Computed values

Within PET-OMat-S (machine-learned potential), VZrHfN3 (P3m1) is found to have a mean atomic volume of 11.0 A^3/atom.
Within HSEsol, Ti3HfO8 (Cmmm) (-1.5% uniaxial strain parallel to [010]) is found to have a calculated direct band gap of 3.586 eV.
CdZn5STe5 (P3m1) was studied in Stillinger-Weber (force field), where its lowest optical-branch frequency at the BZ center (negative for an imaginary mode) equals 29.33 cm-1.
Cu7InO4 (P2/m) (+1% uniaxial strain parallel to [001]) was studied in MACE-MPA-0 (machine-learned potential), where its energy relative to the unstrained structure equals 0.140 meV atom⁻¹ and its σ (uniaxial, tension positive) equals 0.318 GPa.
WVC2 (P-6m2) was studied in PET-MAD-S 1.6 (machine-learned potential), where its mean atomic volume equals 11.4 A^3/atom.
Within MACE-MPA-0+D3(BJ) (machine-learned potential), CaMg2PBi (P3m1) (+2.4% biaxial strain in the (11-20) plane) (remark: without LO-TO splitting) is found to have a highest-frequency Γ mode without LO–TO splitting of 291 cm-1.
AlGa2PAs2 (P3m1) (-1.2% uniaxial strain parallel to [0001]) was studied in GGA-PBE, where its cell length a equals 4.014 Å, its c lattice constant equals 9.682 Å, its mass density equals 4.269 g/cm^3, its average nearest-neighbor distance equals 2.425 Å, its shortest As nearest-neighbour distance equals 2.457 Å and its longest As bond length in the first coordination shell equals 2.468 Å.
RuCo3NiSi10 (Cm) was studied in LDA, where its calculated band gap Eg equals 0.00 eV.
Within PBE+D3(BJ), In2SeS (R3m) is found to have a lowest optical-branch frequency at the BZ center (negative for an imaginary mode) of 41.69 cm-1.
Experimentally, WSSe (P3m1) has an optical gap of 1.89 eV (film, 1 layer, 4 K, reflectance contrast and photoluminescence). WSSe (P-6m2) (-2% biaxial strain in the (0001) plane) was studied in PBE0, where its calculated band gap Eg equals 2.13 eV.
Within r²SCAN, MoAg3 (Fm-3m) (remark: not the ground state; doubtful: the cell isn't fully relaxed) is found to have a lowest optical-branch frequency at the BZ center (negative for an imaginary mode) of 106.8 cm-1.
W2SSeTe2 (P3m1) (at 1 GPa) was studied in r²SCAN+rVV10, where its mean atomic volume equals 21.8 A^3/atom.
MoHfN2 (P-3m1) (P-3m1 ordering, 25% unlike pairs) was studied in r²SCAN, where its mean atomic volume equals 10.9 A^3/atom.
Au2NaN (P4/mmm) was studied in RPBE, where its mean atomic volume equals 22.9 A^3/atom.
Within GGA-PBEsol, In6N5P (P3m1) is found to have a D(E) averaged from about 0.4 eV below to about 0.4 eV above EF of 0.074 states/eV per atom.
When InN (P63mc) is measured, the formation enthalpy is -4.2 kcal/mol (298 K). Within LDA, rock-salt indium nitride (Fm-3m) is found to have a formation energy per atom of -0.01 eV/atom.
Within PET-OMat-S (machine-learned potential), CdCrF4 (I4/mcm) (+3% shear strain between [110] and [001]) is found to have an energy relative to the unstrained structure of 1.122 meV atom⁻¹ and a shear stress σs of 0.882 GPa.
Within PBE+U, V2Cu2MnO8 (P-1) is found to have a magnetic moment per atom of 0.00 μ_B/atom.
TaBiCa2O6 (P4/mmm) was studied in GGA-PBE, where its mean atomic volume equals 15.3 A^3/atom.
Within optB88-vdW, IrZrSi (Pnma) (constrained to the TaIrSi lattice) is found to have a D(E) averaged from about 0.4 eV below to about 0.4 eV above EF of 0.536 states/eV per atom.
Within GGA-PBE, AlAgRuW (F-43m) is found to have a mass density of 11.27 g/cm^3, an average nearest-neighbor distance of 2.718 Å, a cell length a of 6.277 Å and a mean bond length between the W site and its 8 nearest neighbours of 2.718 Å.
GeSi3 (Fmm2) (-1.5% [001] uniaxial strain, lateral dimensions fixed) was studied in GGA-PBEsol, where its lowest optical-branch frequency at the BZ center (negative for an imaginary mode) equals 110.3 cm-1.
Ge2SnSiO8 (Pm) was studied in GGA-PBEsol, where its me* equals 0.25 mₑ.
Within GGA-PBE, Ga3Al (P4/mmm) is found to have a formation energy per atom of 0.03 eV/atom.
Within SCAN, zinc silicon nitride (ZnSiN2) (P3m1) ((11-20)-plane biaxial strain: +3%, cell clamped out of plane) is found to have a calculated band gap Eg of 0.59 eV.
HfZrH4 (C2/m) was studied in MACE-MPA-0 (machine-learned potential) (remark: doubtful: it relaxed to a cell whose proportions differ from the given one's by over 8%; without LO-TO splitting), where its highest-frequency Γ mode without LO–TO splitting equals 1250 cm-1.
Within r²SCAN, PdCuAgSb (F-43m) (constrained to the AgCuPdAl lattice) is found to have an average nearest-neighbor distance of 2.648 Å and a mean bond length between the Sb site and its 8 nearest neighbours of 2.648 Å.
B2NP (P-6m2) was studied in HSE06@PBE, where its calculated direct band gap equals 0.682 eV.
Within LDA, BaSrZr2O6 (Pmm2) (-1.2% uniaxial strain along [001]) is found to have a mean atomic volume of 14.0 A^3/atom.
Within BLYP, AlTiN2 (P-4m2) (remark: doubtful: it includes the strain energy of another functional's geometry) is found to have a formation energy per atom of -1.53 eV/atom.
SrCsBrCl2 (P4/mmm) was studied in GGA-PBE, where its mass density equals 3.123 g/cm^3, its average nearest-neighbor distance equals 3.125 Å, its cell length a equals 5.706 Å, its c lattice constant equals 6.064 Å and its mean bond length between the Sr site and its 6 nearest neighbours equals 2.913 Å.
As measured, unstrained MnBi2Te4 (R-3m) has a volume of 31.69 Å³/atom (diffraction). Within PBE+D3(BJ), MnBi2Te4 (R-3m) (+3% uniaxial strain along [11-20]) (remark: not the ground state) is found to have a mean atomic volume of 30.8 A^3/atom.